| Formula | Space group | Theory | Result | experiment |
|---|---|---|---|---|
| Ge1 Hg1 Li4 O4 | C2/m | PBEsol | formation energy per atom -1.37 eV per atom | - |
| copper indium ditelluride (CuInTe$_2$) | P3m1 | PBE | incompressibility 41 GPa | CuInTe2 (I-42d): bulk modulus 45.4 GPa |